ZrTeHI (R3m) by PET-OMat-S+D3(BJ) (machine-learned potential) (remark: without LO-TO splitting) → highest Γ-point phonon frequency 934 1/cm
Cs2InH5 (P4/mmm) by SevenNet-l3i5 (machine-learned potential) (remark: without LO-TO splitting) → highest Γ-point phonon frequency 1291 1/cm
Ta3W2Nb (Cmmm) by PET-OMat-S (machine-learned potential) (remark: without LO-TO splitting) → highest Γ-point phonon frequency 210 1/cm
Al6N3As2P (Cm) by PET-MAD-S 1.6 (machine-learned potential) (remark: without LO-TO splitting) → highest Γ-point phonon frequency 691 1/cm
MgPbMn2Te4 (R3m) by MACE-MPA-0 (machine-learned potential) (remark: not the ground state; without LO-TO splitting) → highest Γ-point phonon frequency 228 1/cm
CaLa2HfO6 (R-3) by MACE-MPA-0 (machine-learned potential) (remark: without LO-TO splitting) → highest Γ-point phonon frequency 647 1/cm
LuFeSi (P-62m) by PET-OMat-S (machine-learned potential) (remark: without LO-TO splitting) → highest Γ-point phonon frequency 342 1/cm
In3Ga2Sb5 (I-4m2) by SevenNet-l3i5 (machine-learned potential) (remark: without LO-TO splitting) → highest Γ-point phonon frequency 181 1/cm
TlPb2F5 (I4/mmm) by LDA (remark: without LO-TO splitting) → highest Γ-point phonon frequency 389 1/cm
β-indium(II) selenide (P6_3/mmc), uniaxial strain ∥ [0001]: -1% by HSE06+D3 (remark: without LO-TO splitting) → highest Γ-point phonon frequency 230 1/cm [experimental value: unstrained InSe (P63/mmc): highest zone-centre phonon = 227 cm⁻¹ (micro-Raman at room temperature)]
Pb3YTe4 (Cmmm) by PET-OMAD-S (machine-learned potential) (remark: doubtful: it relaxed to a cell whose proportions differ from the given one's by over 8%; without LO-TO splitting) → highest Γ-point phonon frequency 135 1/cm
Ti4MoPt3 (P4/mmm) by EAM (force field) (remark: doubtful: it relaxed to a cell whose proportions differ from the given one's by over 8%; without LO-TO splitting) → highest Γ-point phonon frequency 241 1/cm
Ir7Sn (Fm-3m) by GFN1-xTB (tight binding) (remark: without LO-TO splitting) → highest Γ-point phonon frequency 191 1/cm
BaBiS3 (P-1) by MACE-MPA-0 (machine-learned potential) (remark: without LO-TO splitting) → highest Γ-point phonon frequency 421 1/cm
Cr6C5 (C2/m) by SevenNet-l3i5 (machine-learned potential) (remark: without LO-TO splitting) → highest Γ-point phonon frequency 746 1/cm
Lu5BiS4 (Immm) by PET-OMAD-S (machine-learned potential) (remark: without LO-TO splitting) → highest Γ-point phonon frequency 284 1/cm
CrRhPd6 (P4/mmm) by r2SCAN (remark: not the ground state; doubtful; without LO-TO splitting) → highest Γ-point phonon frequency 216 1/cm
Bi2S2ICl (P3m1) by PET-MAD-S 1.6+D3(BJ) (machine-learned potential) (remark: without LO-TO splitting) → highest Γ-point phonon frequency 264 1/cm
IrCu (I4_1/amd) by HISS (remark: without LO-TO splitting) → highest Γ-point phonon frequency 238 1/cm
Li2CaAg2As2 (R-3m) by PET-MAD-S 1.6 (machine-learned potential) (remark: without LO-TO splitting) → highest Γ-point phonon frequency 361 1/cm
monoclinic benzene (C6H6), at 1.5 GPa by r2SCAN+D3(BJ) (remark: without LO-TO splitting) → highest Γ-point phonon frequency 3213 1/cm
Pt2Ni3In4 (P3m1) by PBEsol (remark: without LO-TO splitting) → highest Γ-point phonon frequency 276 1/cm
C18H18Br2N2O2 (P-1), at 2 GPa by rVV10 (remark: without LO-TO splitting) → highest Γ-point phonon frequency 3282 1/cm
CrRu2Ir6 (C2/m) by PBEsol (remark: without LO-TO splitting) → highest Γ-point phonon frequency 251 1/cm